At the r2SCAN meta-GGA level, In2O3 (space group C2/m) (remark: without LO-TO splitting) shows a maximum zone-center phonon frequency (no LO-TO splitting) of 647 cm⁻¹. As measured, In2O3 (Ia-3) has a highest zone-centre phonon of 636 cm⁻¹ (at 10 K, by Raman spectroscopy, on a single crystal).

According to SevenNet-0 (machine-learned potential), CdLaLuSiO6 (space group R3) (remark: without LO-TO splitting) has a maximum zone-center phonon frequency (no LO-TO splitting) of 695 cm⁻¹.

According to DFT-LDA, AlAsO4 (space group Cmmm) (remark: without LO-TO splitting) has a maximum zone-center phonon frequency (no LO-TO splitting) of 828 cm⁻¹.

According to r2SCAN meta-GGA, GaAl3AsSb3 (space group P3m1) (uniaxial strain ∥ [0001]: +2.4%) (remark: without LO-TO splitting) has a maximum zone-center phonon frequency (no LO-TO splitting) of 341 cm⁻¹.

According to DFT (PBEsol), BaMgF4 (space group Cmcm) (remark: without LO-TO splitting) has a maximum zone-center phonon frequency (no LO-TO splitting) of 557 cm⁻¹.

At the DFT (PBEsol) level, Rb2AuCl (space group Cmcm) (uniaxial strain ∥ [010]: +2.4%) (remark: without LO-TO splitting) shows a maximum zone-center phonon frequency (no LO-TO splitting) of 135 cm⁻¹.

At the BEEF-vdW level, PbCdSn2Te4 (space group P2/m) (uniaxial strain ∥ [001]: -0.8%) (remark: without LO-TO splitting) shows a maximum zone-center phonon frequency (no LO-TO splitting) of 109 cm⁻¹.

According to r2SCAN meta-GGA, CdZn2SeTe2 (space group P2) (-1.2% uniaxial strain along [010]) (remark: without LO-TO splitting) has a maximum zone-center phonon frequency (no LO-TO splitting) of 197 cm⁻¹.

According to DFT (PBEsol), BaSe2 (space group C2/m) (remark: doubtful: the k-mesh, or the interpolation on it, may be too coarse; without LO-TO splitting) has a maximum zone-center phonon frequency (no LO-TO splitting) of 170 cm⁻¹.

At the DFT (PBEsol) level, InAl5P3Sb3 (space group P3m1) (remark: without LO-TO splitting) shows a maximum zone-center phonon frequency (no LO-TO splitting) of 428 cm⁻¹.

According to Stillinger-Weber (force field), Cd5SSe3Te (space group R3m) (-2.4% uniaxial strain along [11-20]) (remark: without LO-TO splitting) has a maximum zone-center phonon frequency (no LO-TO splitting) of 357 cm⁻¹.

According to DFT (PBEsol), Al3P2As (space group P-4m2) (pressure: 1 GPa) (remark: without LO-TO splitting) has a maximum zone-center phonon frequency (no LO-TO splitting) of 467 cm⁻¹.

According to r2SCAN meta-GGA, BaSrAg2P2 (space group P-3m1) (-3.6% biaxial strain parallel to (0001)) (remark: without LO-TO splitting) has a maximum zone-center phonon frequency (no LO-TO splitting) of 275 cm⁻¹.

At the HSE06+D3(BJ) level, CdSnS3 (space group R-3) (on the lattice of ZnSnS3) (remark: without LO-TO splitting) shows a maximum zone-center phonon frequency (no LO-TO splitting) of 393 cm⁻¹.

At the BEEF-vdW level, AlB2P2Sb (space group P3m1) (remark: without LO-TO splitting) shows a maximum zone-center phonon frequency (no LO-TO splitting) of 690 cm⁻¹.

According to HISS, InSnSb2 (space group R-3m) (remark: without LO-TO splitting) has a maximum zone-center phonon frequency (no LO-TO splitting) of 127 cm⁻¹.

At the PET-OMat-S (machine-learned potential) level, ScNb2Si (space group P4/mmm) (constrained to the ScNb2Al lattice) (remark: without LO-TO splitting) shows a maximum zone-center phonon frequency (no LO-TO splitting) of 298 cm⁻¹.

At the DFT (PBEsol) level, Ti2ZnAl3 (space group P6_3/mmc) (remark: without LO-TO splitting) shows a maximum zone-center phonon frequency (no LO-TO splitting) of 535 cm⁻¹.

At the N12 level, K2LiYI6 (space group Fm-3m) (remark: without LO-TO splitting) shows a maximum zone-center phonon frequency (no LO-TO splitting) of 195 cm⁻¹.

At the PET-OMAD-S (machine-learned potential) level, Ta3In (space group Pm-3n) (remark: without LO-TO splitting) shows a maximum zone-center phonon frequency (no LO-TO splitting) of 211 cm⁻¹.

At the bond-order (force field) level, ordered CdSe0.5Te0.5 (space group I-42d) (pressure: 1.5 GPa) (remark: without LO-TO splitting) shows a maximum zone-center phonon frequency (no LO-TO splitting) of 232 cm⁻¹.

According to DFT (PBEsol), SrPt2Ga3 (space group P6/mmm) (remark: without LO-TO splitting) has a maximum zone-center phonon frequency (no LO-TO splitting) of 238 cm⁻¹.

At the DFT (PBEsol) level, CSi4 (space group I-4m2) (remark: without LO-TO splitting) shows a maximum zone-center phonon frequency (no LO-TO splitting) of 627 cm⁻¹.

According to r2SCAN meta-GGA, ZrTiAs (space group I4/mmm) (remark: without LO-TO splitting) has a maximum zone-center phonon frequency (no LO-TO splitting) of 351 cm⁻¹.

According to HSE06 hybrid DFT, Ba2TlTaO6 (space group Fm-3m) (uniaxially strained by +1.6% along [001], zero transverse strain) (remark: without LO-TO splitting) has a maximum zone-center phonon frequency (no LO-TO splitting) of 807 cm⁻¹.

At the HSE06 hybrid DFT level, W2SO5 (space group P4mm) (+1.5% biaxial strain in the (110) plane, other dimensions held) (remark: without LO-TO splitting) shows a maximum zone-center phonon frequency (no LO-TO splitting) of 1078 cm⁻¹.

At the DFT (PBEsol) level, Cd4PbS3Se2 (space group Imm2) (remark: without LO-TO splitting) shows a maximum zone-center phonon frequency (no LO-TO splitting) of 273 cm⁻¹.

According to DFT (PBEsol), PdNi2Ge4 (space group R-3m) ((0001) plane strained biaxially by +4.5%, remaining dimensions unchanged) (remark: without LO-TO splitting) has a maximum zone-center phonon frequency (no LO-TO splitting) of 243 cm⁻¹.

At the vdW-DF-C09 level, BiSI (space group P2_1/m) (constrained to the BiSBr lattice) (remark: without LO-TO splitting) shows a maximum zone-center phonon frequency (no LO-TO splitting) of 266 cm⁻¹. Experiment gives BiSI (Pnma) a highest zone-centre phonon of 284 cm⁻¹ (film, Raman).

According to DFT (PBEsol), ZrTi2Ru (space group P4mm) (remark: without LO-TO splitting) has a maximum zone-center phonon frequency (no LO-TO splitting) of 279 cm⁻¹.

According to PET-OMat-S (machine-learned potential), Ti2V3Ni (space group R-3m) (remark: without LO-TO splitting) has a maximum zone-center phonon frequency (no LO-TO splitting) of 361 cm⁻¹.

According to PET-MAD-S 1.6 (machine-learned potential), CaAl2Ga4 (space group I4/mmm) (remark: without LO-TO splitting) has a maximum zone-center phonon frequency (no LO-TO splitting) of 421 cm⁻¹.